First-principles data

monoclinic InGa2AlSb2As2 [Cm, monoclinic] (-3% strain applied along the [001] axis) was studied in r²SCAN, where its calculated band gap equals 0.49 eV.

rhombohedral BiAlF6 [R-3, rhombohedral] (keeping the BiGaF6 lattice) was studied in DD-RSH-CAM, where its calculated band gap equals 10.07 eV.

Within TPSS, tetragonal Zr2NiZn [P4/mmm, tetragonal] is found to have a volume of 17.1 Å³/atom.

NaBi2 [Fd-3m] was studied in MACE-MPA-0 (machine-learned potential), where its bulk modulus equals 31 GPa.

Within HSE06, monoclinic BaCa3Zn4Ge4 [C2/m, monoclinic] is found to have a formation energy of -0.54 eV/atom.

rhombohedral AgGaTe2 [R3m, rhombohedral] was studied in WC (remark: doubtful: it includes the strain energy of another functional's geometry), where its formation energy equals -0.12 eV/atom. Measurements on AgGaTe2 (I-42d) find a formation enthalpy of -119.6 kJ/mol (298 K, EMF).

Within AM05, Hf3ZrMo6Cr2 [R3m] is found to have a density of states within about 0.4 eV of the Fermi level of 0.654 states/eV per atom.

Ga5Al2As4Sb3 [R3m] was studied in SOGGA11, where its formation energy equals -0.19 eV/atom.

YTi2Rh3 [P4/mmm] was studied in HSE06 (remark: without LO-TO splitting), where its highest zone-center phonon frequency equals 312 cm-1.

tetragonal Sc4IrPd3 [P4/mmm, tetragonal] was studied in WC (remark: doubtful), where its density of states within about 0.2 eV of the Fermi level equals 0.570 states/eV per atom.

Cs3Ag2Br [P4/mmm] was studied in SCAN0, where its calculated smallest direct gap equals 2.115 eV.

rhombohedral Y2Au3Si [R-3m, rhombohedral] was studied in PBEsol, where its resistivity times mean free path, ρλ (in the basal plane) equals 16.80 10⁻¹⁶ Ω m², its resistivity times mean free path, ρλ (along c) equals 10.66 10⁻¹⁶ Ω m², its Poisson's ratio (Hill average) equals 0.338, its longitudinal speed of sound in a polycrystal equals 3.965 km/s, its transverse speed of sound in a polycrystal equals 1.963 km/s and its elastic Debye temperature equals 244.2 K.

trigonal Pb5CdS6 [P-3m1, trigonal] was studied in PBEsol, where its elastic Debye temperature equals 218.9 K.

L10 AuCu [P4/mmm] was studied in HSE12 (remark: doubtful), where its mean Fermi velocity equals 14.31 10⁵ m/s.

Within PBEsol, TaNiSi4 [R-3m] is found to have a density of states within about 0.2 eV of the Fermi level of 0.443 states/eV per atom, a shear modulus (Hill average) of 73.32 GPa, a Young's modulus (Hill average) of 191.2 GPa, an elastic constant C11 of 227.5 GPa, an elastic constant C12 of 128.4 GPa and an elastic constant C13 of 105.8 GPa.

trigonal CoBi2O6 [P-31m, trigonal] was studied in LDA+U, where its net magnetic moment equals 0.34 μB/atom.

Within PBEsol, monoclinic SnPbSi2O8 [C2/m, monoclinic] (remark: without LO-TO splitting) is found to have a highest zone-center phonon frequency of 794 cm-1.

orthorhombic Cu2ZnI2Cl2 [Cmm2, orthorhombic] was studied in r2SCAN+SOC, where its volume equals 26.4 Å³/atom.

monoclinic ZrTaSi2 [P21/m, monoclinic] was studied in r²SCAN, where its mean distance from the Ta site to its 7 nearest neighbours equals 2.693 Å.

Within AM05, ZrRu6P4 [P-6m2] is found to have a calculated band gap of 0.00 eV.

Within r2SCAN+D3(BJ), zinc-blende BeS is found to have an energy relative to the wurtzite structure of -7.79 meV/atom.

Within HSE06+D3, trigonal AlSCl [P3m1, trigonal] (remark: without LO-TO splitting) is found to have a highest zone-center phonon frequency of 590 cm-1.

Within PBEsol, trigonal Sr2PbS3 [P-3m1, trigonal] is found to have a bulk modulus of 55 GPa.

Within r²SCAN, K2TiBr4Cl2 [I4/mmm] is found to have a density of 3.198 g/cm³, a mean distance to the nearest neighbour of 2.694 Å, a lattice constant a of 7.380 Å, a lattice constant c of 9.849 Å and a mean distance from the K site to its 12 nearest neighbours of 3.623 Å.

tetragonal VGeAs [I4mm, tetragonal] was studied in HSE06, where its volume equals 14.3 Å³/atom.

Within PBEsol, tetragonal LaTi2TaO8 [I-4m2, tetragonal] is found to have a formation energy of -3.02 eV/atom.

tetragonal Fr2RbBiH5F [I4mm, tetragonal] was studied in N12, where its mean electron effective mass equals 0.51 m_e.

Within HSE06, trigonal CV2 [P-3m1, trigonal] (+3.6% [0001]/[1-100] shear strain) is found to have a lowest optical phonon at the zone centre (negative if imaginary) of 198.1 cm⁻¹.

rhombohedral HgO [R3m, rhombohedral] was studied in r²SCAN, where its volume equals 17.3 Å³/atom. Measurements on HgO (Imm2) find a volume of 16.13 Å³/atom (diffraction).

tetragonal SrCa2Ga [P4/mmm, tetragonal] was studied in HSE06, where its volume equals 36.8 Å³/atom.

trigonal In2AlP2N [P3m1, trigonal] was studied in r²SCAN, where its volume equals 20.3 Å³/atom.

triclinic Ba3SrN4I2 [P1, triclinic] was studied in r²SCAN (remark: without LO-TO splitting), where its highest zone-center phonon frequency equals 1271 cm-1.